Simulation summary

ordered In0.375Ga0.25Al0.375P in No. 8, under biaxial strain of +1.5% in the (001) plane / DFT (LDA) (remark: doubtful: the result may owe much to the strain of another method's geometry) / calculated electronic band gap 1.19 eV
ordered Hf0.25Zr0.75O2 in No. 25, -1.6% uniaxial deformation along [010] / HSE06@PBE / calculated electronic band gap 6.16 eV
Tl3ZnCl5 (thallium zinc chloride) in No. 140 / DFT (r2SCAN) / calculated electronic band gap 3.58 eV
ordered CeSn0.5Si0.5O4 in No. 119, under biaxial strain of -1% in the (110) plane / PBE0 / calculated electronic band gap 3.71 eV
ordered Hf0.5Zr0.5O2 in No. 115, under biaxial strain of -1.5% in the (100) plane / GW (G0W0@PBE) / calculated electronic band gap 5.80 eV
zirconium germanate in No. 166, [1-100]–[0001] shear strain: +1.2% / DFT (LDA) / calculated electronic band gap 4.60 eV
tin nitride in No. 227, at a pressure of 20 GPa / mBJ / calculated electronic band gap 2.43 eV; vs measured: Sn3N4 (Fd-3m) at ambient pressure: band gap = 1.6 eV (powder, soft X-ray absorption and emission spectroscopy)
Na2CO3 in C2/m, +3.6% biaxial strain in the (100) plane, other dimensions held / DFT-PBE / calculated electronic band gap 3.55 eV